Simulation summary

PBEsol predicts that α-cristobalite GeO2 (P41212) (+1.2% biaxial strain in the (001) plane) has an ε⊥ (normal to the (001) plane) of -0.586 %.

PW91 predicts that Cu3Au-type TaIr3 has a density of electronic states g(E) within roughly 0.2 eV on either side of the Fermi level of 0.378 states/eV per atom, a mean Fermi velocity ⟨vF⟩ of 6.043 10⁵ m/s, a Voigt–Reuss–Hill shear modulus of 199.9 GPa, an E_VRH of 497.6 GPa, an elastic constant C11 of 517.7 GPa and an elastic constant C12 of 227.7 GPa.

PBEsol gives wurtzite indium antimonide ((0001)-plane biaxial strain: -2%) an atomic volume of 34 Å³/atom. In experiments on unstrained InSb (F-43m), the volume is 33.85 Å³/atom (diffraction).

SevenNet-l3i5 (machine-learned potential) predicts that PtPdNi2 (C2/m, no. 12) has an E_form of 0.0 eV/atom.

PBE predicts that V4O (Pm-3m, no. 221) (in the V4N lattice) has an average nearest-neighbour interatomic distance of 2.132 Å and an average distance from the O site to its 6 nearest neighbors of 1.969 Å.

SCAN gives CrAl3O6 (R3, no. 146) a net spin moment of 0.3 Bohr magnetons per atom.

HSE06@PBE predicts that HfZrGe2O8 (I-4m2, no. 119) has a calculated minimum direct band gap of 5.983 eV.

r2SCAN predicts that Rb2AgTaS4 (Fddd, no. 70) has a harmonic mean of the directional hole effective masses of 1.542 mₑ.

PBE predicts that tungsten trioxide (R-3c, no. 167) (remark: doubtful) has a calculated VBM–CBM gap of 0.6 eV. Measurements on WO3 (monoclinic I (γ-WO3), P21/c) find a band gap of 2.79 eV (powder, sheet-like crystals, mainly {002} facets).

PBEsol predicts that AgCu7O4 (P2/m, no. 10) has a shortest center-to-vertex distance in the Cu coordination polyhedron of 1.826 Å and a maximum distance from Cu to its first-shell neighbors of 1.849 Å.

r2SCAN predicts that SbB5P6 (Cm, no. 8) has a calculated VBM–CBM gap of 0.0 eV.

SevenNet-l3i5 (machine-learned potential) gives FeIr3 (Pm-3m) an incompressibility of 286 GPa.

HSE06@PBE gives Ga3AsP2O12 (C2, no. 5) ((100)-plane biaxial strain: +0.8%) a calculated minimum direct band gap of 6.027 eV.

SCAN predicts that lonsdaleite germanium (remark: doubtful: the k-mesh, or the interpolation on it, may be too coarse; without LO-TO splitting) has a highest-frequency Γ mode without LO–TO splitting of 295 cm^-1. In the lab, it shows a highest zone-centre phonon of 299 cm⁻¹ (4-layer polytype, powder, Raman).

r2SCAN predicts that KNbS3 (R3m, no. 160) has a harmonic mean of the directional hole effective masses of 0.664 mₑ.

LDA gives iron carbide (Pnma, no. 62) ((100)-plane biaxial strain: +1.5%) a density of electronic states g(E) within roughly 0.4 eV on either side of the Fermi level of 0.820 states/eV per atom, a spin polarisation in the vicinity of the Fermi level of -16.56 % and a largest on-site spin moment of 1.962 μ_B.